[r²SCAN+rVV10] CsTlSn2F6 (Amm2, orthorhombic): volume = 20.3 Å³ per atom
[DFT-r2SCAN] Ba3SrCa3 (P6/mmm, hexagonal): volume = 56.5 Å³ per atom
[r²SCAN+rVV10] Li2Pb3NpSe6 (C2/m, monoclinic): volume = 25.9 Å³ per atom
[DFT-r2SCAN] NaAuS (Ccce): volume = 23.0 Å³ per atom
[DFT-r2SCAN] La4YAg (P4/mmm): volume = 34.3 Å³ per atom
[r²SCAN+rVV10] Ca2HfZrSb4 (P2/m): volume = 27.8 Å³ per atom
[r²SCAN+rVV10] Na2LiLaCl6 (R3, rhombohedral): volume = 25.3 Å³ per atom
[DFT-r2SCAN] Y6P3Se2S (C2/m, monoclinic): volume = 23.0 Å³ per atom
[r²SCAN+U] Ca2HfWO6 (P2_1/c, monoclinic): volume = 12.4 Å³ per atom
[DFT-r2SCAN] Sc2GaAl3 (Fmmm): volume = 18.0 Å³ per atom
[DFT-r2SCAN] CsTl2F7 (Cmmm, orthorhombic): volume = 17.4 Å³ per atom
[DFT-r2SCAN] YPd2GeSi (I4mm): volume = 17.5 Å³ per atom
[DFT-r2SCAN] Mg2AgGa2 (P4/mbm): volume = 18.8 Å³ per atom
[DFT-r2SCAN] BaAuSi3 (I4mm, tetragonal): volume = 20.6 Å³ per atom
[DFT-r2SCAN] Y8IrIn2 (C2/m, monoclinic): volume = 28.5 Å³ per atom
[r²SCAN+U] Ni2Fe3Ti(PO4)6 (R3, rhombohedral): volume = 11.9 Å³ per atom
[r²SCAN+rVV10] C14H11NO (P-1, triclinic): volume = 9.2 Å³ per atom
[r²SCAN+U] Ba2InMoO6 (I4/mmm, tetragonal): volume = 14.2 Å³ per atom
[r²SCAN+rVV10] TlThBr5 (Immm, orthorhombic): volume = 45.8 Å³ per atom
[r²SCAN+rVV10] BiGaTe2 (R-3m, rhombohedral): volume = 30.3 Å³ per atom
[DFT-r2SCAN] AgSnF5 (C2/c): volume = 16.5 Å³ per atom
[DFT-r2SCAN] Na3ZnH5 (I4/mcm): volume = 12.2 Å³ per atom
[DFT-r2SCAN] YInAl2 (P4/mmm, tetragonal): volume = 20.8 Å³ per atom
[r²SCAN+rVV10] CsLiBeI4 (P2_1/m, monoclinic): volume = 37.1 Å³ per atom
[r²SCAN+rVV10] Pb3As2Te2S4 (R-3m, rhombohedral): volume = 25.9 Å³ per atom
[r²SCAN+rVV10] KMo2O2F9 (P2/c, monoclinic): volume = 13.7 Å³ per atom
[r²SCAN+U] MgMn2O4 (I41/amd): volume = 10.9 Å³ per atom [experiment: volume 10.88 Å³/atom (diffraction)]
[r²SCAN+rVV10] RaSb (P-62m, hexagonal): volume = 46.4 Å³ per atom
[DFT-r2SCAN] platinum (Pt) (R-3m, rhombohedral): volume = 15.4 Å³ per atom [experiment: Pt (Fm-3m): volume 15.08 Å³/atom (diffraction)]
[DFT-r2SCAN] YbTiSbO6 (P312, trigonal): volume = 12.2 Å³ per atom
[DFT-r2SCAN] Y3Zr3TaN8 (R-3m): volume = 13.5 Å³ per atom
[DFT-r2SCAN] VMn2Pd9 (P4/mmm, tetragonal): volume = 14.7 Å³ per atom